DFT results

As measured, HgIn2Te4 (I-4) has a volume of 33.81 Å³/atom (diffraction). HgIn2Te4 in I-42m was studied in HSEsol, where its volume equals 34 Å³ per atom.

Experiment gives AuIn2 (Fm-3m) a volume of 22.91 Å³/atom (diffraction). AuIn2 in Fm-3m was studied in LAK, where its volume equals 26 Å³ per atom.

As measured, Cd3P2 (Pn-3m) has a volume of 22.25 Å³/atom (diffraction). Within revTPSS, alpha-Cd3P2 in P42/nmc is found to have a volume of 24 Å³ per atom.

In experiments on Si2ON2 (Cmc21), the volume is 11.76 Å³/atom (diffraction). sinoite (disilicon dinitride oxide) was studied in PBEsol, where its volume equals 12 Å³ per atom.